DFT results

Crystal; Symmetry; Case; Functional; Remark; Result; lab value
WMo₅C₆; P6̄m2, No. 187; -; PBEsol; -; "N(E) within ~0.4 eV of EF 0.219 states/eV per atom; modulus of rigidity (Hill average) 261.9 GPa; VRH-averaged elastic modulus E 638.7 GPa; elastic modulus C11 664.2 GPa; elastic modulus C12 229.9 GPa; elastic modulus C13 183.7 GPa"; -
NiPTe; P3m1, No. 156; -; r2SCAN+rVV10; -; E_f -0.1 eV/atom; -
Sc3Al; I4/mmm; on the lattice of Sc3Ga; OFR2; -; calculated Eg 0.0 eV; -
Ca₂YCu₃; P4/mmm, No. 123; -; r2SCAN; -; "N(E) within ~0.2 eV of EF 0.665 states/eV per atom; direction-averaged Drude plasma frequency 4.822 eV; bare in-plane plasma frequency ωp,ab 5.318 eV; ħω_p,c 3.630 eV; direction-averaged ρλ 12.15 10⁻¹⁶ Ω m²; bulk resistivity × MFP, basal plane 10.51 10⁻¹⁶ Ω m²"; -
B3 beryllium sulfide; -; +1% [110] uniaxial strain; HSE06+BSE; -; "Eb (lowest direct exciton) 0.337 eV; E_opt (first bright exciton) 6.307 eV; index of refraction n at a wavelength of 589 nm accounting for electron-hole attraction 2.497"; -
TaPdSi; P6̄2m, No. 189; -; PBEsol; -; "elastic modulus C33 306.9 GPa; elastic modulus C44 131.6 GPa; ν (Hill average) 0.295; longitudinal sound velocity vl (polycrystalline) 5.543 km s⁻¹; polycrystalline transverse sound velocity 2.988 km s⁻¹; Debye temperature (elastic) 404.5 K"; -
PbMg₂H₆; P4/mmm, No. 123; -; EV93; -; me* 0.45 mₑ; -
Cd₄Br₃Cl₅; Pm, No. 6; -; HISS; doubtful: it includes the strain energy of another functional's geometry; enthalpy of mixing ΔH_mix from the R3̄m end members CdBr₂ and CdCl₂ 2.511 meV atom⁻¹; -
PdAg; Fd-3m; -; PBEsol; -; resistivity ρ at 300 K 4 uOhm cm; -
NaLuRuH6; F-43m; +6.75% shear strain between [110] and [001]; HISS+SOC; -; calculated direct band gap 4.713 eV; -
Ti3InO; Cmmm; -; PBEsol; -; volume per atom 15 Å³ per atom; -
ScHfN₂; P6₃/mmc, No. 194; -; MACE-MPA-0 (machine-learned potential); -; "elastic modulus C44 112.1 GPa; ν (Hill average) 0.222; longitudinal sound velocity vl (polycrystalline) 6.819 km s⁻¹; polycrystalline transverse sound velocity 4.076 km s⁻¹; Debye temperature (elastic) 592.1 K"; -
AlGaF₆; R3̄, No. 148; -; WC; without LO-TO splitting; ω_max(Γ) 656 cm⁻¹; -
Mg₃Hf₃Ir₃In₂Ga; Imm2, No. 44; -; r2SCAN+rVV10; -; E_f -0.5 eV/atom; -
LiZrRhSn; F4̄3m, No. 216; -; PBEsol; -; "hole effective mass mh* harmonically averaged over directions 0.940 mₑ; modulus of rigidity (Hill average) 72.96 GPa; VRH-averaged elastic modulus E 186.1 GPa; elastic modulus C11 203.1 GPa; elastic modulus C12 105.4 GPa"; -
Ba2Al3Ge; P-6m2; -; HSE06; -; calculated Eg 0.0 eV; -
W₄Ag; I4/mmm, No. 139; -; LDA; -; N(E) within ~0.2 eV of EF 0.889 states/eV per atom; -
Al₂SSe₂; I4₁md, No. 109; using the Ga₂SSe₂ cell parameters; HSE06; -; calculated Eg 3.6 eV; -
RbPbIrH₆; P3m1, No. 156; -; PBEsol+SOC; doubtful: it includes the strain energy of another functional's geometry; E_f -0.2 eV/atom; -
MgZnGa₄O₈; R3m, No. 160; -; HSE06+BSE; -; index of refraction n at a wavelength of 589 nm accounting for electron-hole attraction 1.969; Zn0.5Mg0.5Ga2O4 (alloy, spinel, Fd-3m): refractive index = 1.935 (single crystal, at 800 nm, ellipsometry)
Cd₅S₄Te; I4̄, No. 82; -; PET-OMat-S+D3(BJ) (machine-learned potential); -; "elastic modulus C44 22.24 GPa; ν (Hill average) 0.371; longitudinal sound velocity vl (polycrystalline) 3.820 km s⁻¹; polycrystalline transverse sound velocity 1.729 km s⁻¹; Debye temperature (elastic) 193.8 K"; -
Cd₃GeN; Pm3̄m, No. 221; -; LDA; -; N(E) within ~0.2 eV of EF 0.441 states/eV per atom; -
CsCuC₂; P4/mmm, No. 123; -; LDA; without LO-TO splitting; ω_max(Γ) 1997 cm⁻¹; CsCuC2 (P42/mmc): highest zone-centre phonon = 1945 cm⁻¹ (powder, Raman)
KSrP; R3̄m, No. 166; -; r2SCAN; doubtful; hole effective mass mh* harmonically averaged over directions 1.694 mₑ; -
Ca₂AuSb; I4/mmm, No. 139; -; HSE06; -; volume per atom 27 Å³ per atom; -
tetragonal strontium tungstate; -; -0.75% [110] uniaxial strain; r2SCAN; -; static k value 9; unstrained SrWO4 (scheelite, I41/a): static permittivity = 8.1 (ceramic, at microwave frequency)
Ga₂SSe₂; Imm2, No. 44; -; PBEsol; -; volume per atom 23 Å³ per atom; -
TiNbRu2; Fm-3m; -; PET-OMAD-S (machine-learned potential); -; E_f -0.5 eV/atom; -
Al₂InGaTe₂SeS; Cm, No. 8; -; HSE06+D3(BJ); -; calculated Eg 1.6 eV; -
LiTaSe3; R3c; -; HSE06; -; calculated Eg 1.3 eV; -
hafnium oxide; Pca2₁, No. 29; [100]–[010] shear strain: +3.6%; PBEsol; -; static k value 23; HfO2 (orthorhombic ferroelectric, Pca21): static permittivity = 30 (approximate value, polycrystalline film)
Rh₃AgGa₂; P2/m, No. 10; -; r2SCAN; -; E_f -0.4 eV/atom; -